According to GGA-PBEsol, Cs3Ba7N in #127 has a magnetic moment per atom of 0.00 μB per atom.

At the r²SCAN level, LaCu4Al (201) in #65 shows a work function Φ of 3.51 eV.

According to r²SCAN, Pb2HfO6 in #13 has an E_f of -1.89 eV atom⁻¹.

At the r²SCAN level, Cu2SiS3 in Cmc21 shows a theoretical density of 3.99 g/cc, an E_compound − E_competing phases of 8 meV/atom and a cohesive energy per atom of 4.09 eV atom⁻¹. Experimentally, it has a density of 3.81 g/cm³ (high-temperature form).

According to r²SCAN, a neutral Mn vacancy in MnCo2NiAl4 in R-3m has a M_tot(with vacancy) − M_tot(pristine) of -5.49 μ_B.

According to a search for hops corrected in HSE06 (with a learned potential, which alone relaxed some or all structures), Mg3VO4 in Pm-3m (ion: Mg, by: vacancy, directions: 1) has a HSE06 migration energy for vacancy-mediated Mg diffusion along the most favorable pathway of 1.78 eV.

According to HSE06, high-temperature monoclinic BiPO4 has a calculated minimum vertical gap between the valence and conduction bands of 5.52 eV.

At the r²SCAN level, the (110) surface of MgMnAl4Te8 in P-4 (remark: on the second side of (110), N next to Al, H to Te) shows a r²SCAN barrier height E_b for dissociative chemisorption of gaseous NH3 of 0.25 eV, a dissociation barrier of adsorbed NH3 (r2SCAN) of 1.69 eV, a transition-state energy E_TS for dissociative adsorption of NH3 (r²SCAN) of 0.25 eV and a DFT-r2SCAN energy of side-by-side NH3 dissociation products of -0.43 eV.

At the r²SCAN level, Na3B4C32 in #10 shows a bulk elastic modulus of 108 GPa.

According to HSE06, BCT-ZnO has an average volume per atom of 12.5 Å³ per atom. In experiments on ZnO (P63mc), the volume is 11.90 Å³/atom (298 K, diffraction).

At the r2SCAN+rVV10 level, Pb2HgCrO6 in #2 shows a shear modulus μ of 13 GPa and an elastic modulus (E) of 34 GPa.

At the r2SCAN+rVV10 level, trigonal SrGe2 shows an elongation ratio of the Wulff shape of 1.13, an ECS flatness of 1, a percentage area of the main crystallographic form in the equilibrium habit of 34 %, a weighted surface energy of the Wulff shape of 0.77 J/m^2, a ΔE_f (5 nm particle) of -0.441 eV atom⁻¹ and a sphericity of the Wulff shape of 0.94.

At the r²SCAN level, interstitial H in Fe3Pt in Pm-3n shows a binding energy of an extra hydrogen atom to the host lattice of -0.45 eV, a volume change on inserting one H atom of 2.2 Å³, a M_tot(host cell + one H atom) − M_tot(host cell) of -0.33 μ_B and a loss of net moment upon insertion of a single hydrogen atom of 0.33 μ_B.

According to r²SCAN, Be4Se3S (11-20) in #156 has an ionisation energy of 6.31 eV.

According to r²SCAN, La2NSeF in #11 has a magnetic moment per atom of 0.00 μB per atom.

According to r2SCAN+rVV10, Bi2HgO4 in #14 has a bulk elastic modulus of 42 GPa.

According to r2SCAN+rVV10, alpha-HfMo2O8 has a shear modulus μ of 19 GPa and an elastic modulus (E) of 49 GPa.

According to HSE06 with spin-orbit coupling, 2H-MoTe2 in #194 has a calculated band-gap energy of 1.15 eV. When it is measured, the band gap is 1.0 eV (2H).

At the r2SCAN+rVV10 level, LiZn8Be6AlS16 in #1 shows a bulk elastic modulus of 83 GPa.

According to HSE06, SrMg23O24 in #65 has an E_f of -2.74 eV atom⁻¹.

At the r²SCAN level, Al12Ge in #148 shows an E_f of 0.05 eV atom⁻¹.

According to r²SCAN, CsBa2Ta2O6(BO3) in P-421m has a theoretical density of 6.47 g/cc, an E_compound − E_competing phases of 51 meV/atom and a cohesive energy per atom of 6.52 eV atom⁻¹.

At the r2SCAN+rVV10 level, the (10-10) surface of Ba6WO6F6 in R-3 shows a surface formation energy of 0.62 J/m^2.

According to r²SCAN, CoIrZnAl in #216 has a shear modulus μ of 94 GPa and an elastic modulus (E) of 242 GPa.